First-principles data

- HfGeTe (P4/nmm): DFT-LDA V/N 20 Å3/atom [lab value: volume 21.22 Å³/atom (diffraction)]
- Ag5Sn (C2), -3% biaxial strain in the (100) plane: r2SCAN meta-GGA V/N 18 Å3/atom
- Sc4AsSb2Bi (P2/m), -2.4% (001) biaxial strain: PET-OMAD-S (machine-learned potential) V/N 23 Å3/atom
- MgCd2O3 (P-3m1), -1.5% (0001) biaxial strain: r2SCAN meta-GGA V/N 12 Å3/atom
- CsLaO2 (P6_3/mmc): SCAN+rVV10 V/N 21 Å3/atom
- bismuthinite (bismuth trisulfide) (Pnma), +0.75% (100) biaxial strain: MACE-MPA-0+D3(BJ) (machine-learned potential) V/N 25 Å3/atom [lab value: unstrained Bi2S3 (Pnma): volume 24.91 Å³/atom (diffraction)]
- ordered Sn0.5Si0.5O2 (Pnc2): DFT (PBEsol) V/N 10 Å3/atom
- ordered SrS0.5Te0.5 (R-3m): rMS-RPBEl V/N 34 Å3/atom